Computed values

Calculations on Sn substituting for Al (site 1 of 3) in Al3NPAs in Imm2 (1 in 15) with r²SCAN yield a cell parameter a of 3.670 angstrom, a b-axis length of 3.681 angstrom, a lattice constant c of 15.44 angstrom, a ⟨d_NN⟩ (dopant site, 4-fold coordination) of 2.499 angstrom and an atomic volume change ΔΩ/Ω_0 of 1.839 %. With PBE, we obtain for the point defect Ag_Ge in orthorhombic GeHfO4 in Cmmm, orthorhombic (1 of 4 replaced) a cell parameter a of 6.589 angstrom, a b-axis length of 6.714 angstrom, a lattice constant c of 3.138 angstrom, a ⟨d_NN⟩ (dopant site, 6-fold coordination) of 2.131 angstrom and an atomic volume change ΔΩ/Ω_0 of 2.712 %. Calculations on the neutral point defect Te_Se (3-fold site) in a sheet of Sb3ScSe2Te4 (20-atom supercell) with PBE yield a geometric thickness (center to center of the outermost atoms) of 7.331 angstrom, an average outward displacement of the defect's nearest neighbors of 0.112 angstrom and a greatest distance moved by any host atom of 0.180 angstrom. With PBE, we obtain for the point defect Ta_Ti in monoclinic O6Se2Ti in P21/c, monoclinic (1 of 4 replaced) (remark: doubtful) a computed width of the largest electronic gap close to E_F of 2.599 eV. With HSE06@PBE, we obtain for a sheet of Bi3SbTe6 in Cm (2 layers) a computed minimum direct energy gap of 0.924 eV. Calculations on ZrVCo2Si2 in Pmn21 with r²SCAN yield a density of states within about 0.4 eV of the Fermi energy of 0.733 states/eV per atom. Calculations on a (11-20) slab of trigonal CGe2Si in P3m1, trigonal (d_slab = 5.2 Å) with r²SCAN yield a conduction band minimum below the vacuum level of 4.8 eV. With PBE, we obtain for the (001) surface of MnCu5 in P2/m (6.3 Å film) an E_surf of 1.3 J/m^2. With PBE, we obtain for a (010) slab of monoclinic AlAs4Ga3 in Cm, monoclinic (d_slab = 10.2 Å) a mean nearest-neighbour (NN) spacing of 2.469 angstrom, an extent of the slab's atomic coordinates along the surface normal of 8.548 angstrom and a smallest interatomic separation of 2.430 angstrom. Calculations on the point defect Mo_Hf in monoclinic Al4C5Hf2 in C2/m, monoclinic (1 of 6 replaced) with vdW-DF-cx yield a density of states within about 0.4 eV of the Fermi energy of 0.191 states/eV per atom. With PBE, we obtain for the neutral point defect Se_i in trigonal Se in P3121, trigonal (-0.8% biaxial strain in the (0001) plane, 27-atom supercell) a greatest distance moved by any host atom of 1.104 angstrom. With HSE06@PBE, we obtain for the (110) surface of thortveitite-type In2Ge2O7 in C2/m (10.6 Å film) a conduction band minimum below the vacuum level of 5.6 eV. With LDA, we obtain for a (110) slab of CuAu-type NiPt (d_slab = 9.5 Å) a density of states within about 0.2 eV of the Fermi energy of 1.873 states/eV per atom, a spin polarization near the Fermi level of -32.18 % and a maximum atom-resolved spin moment of 0.611 Bohr magnetons. Calculations on a (110) slab of body-centered cubic Au (d_slab = 9.2 Å) with LDA yield a workfunction of 5.6 eV. As measured, Au (fcc, Fm-3m) has a work function of 5.37 eV ((110) face). Calculations on a two-dimensional (2D) nanosheet of 3R-S2W in R3m, rhombohedral (3 layers thick) with PET-OMat-S+D3(BJ) (machine-learned potential) yield a cleavage energy E_cl of 0.6 J/m^2. With PBE, we obtain for a (010) slab of M'-O4TaY (d_slab = 5.4 Å) a valence band maximum below the vacuum level of 7.5 eV.